At the HSE12 level, AuHgS in C2/m shows a computed smallest direct gap of 1.801 eV. At the LDA level, Pt substituting for Pd in SrMgPdSi2 in I-4m2 (1 in 5) shows a density of states within about 0.4 eV of the Fermi level of 0.354 states/eV per atom. According to HISS, the (11-20) face of BaZrO3 in R-3c, rhombohedral (d_slab = 5.9 Å) has a computed smallest direct gap of 5.515 eV. Experiment gives bulk BaZrO3 (cubic perovskite, Pm-3m) a smallest direct gap of 4.86 eV (UV-visible transmittance). According to HSEsol, tin incorporated on the antimony sublattice (SnSb) (site 1 of 3) in ordered AlAs0.5Sb0.5 in Cm, monoclinic (1/8 substitution) has a density of states within about 0.4 eV of the Fermi level of 0.268 states/eV per atom.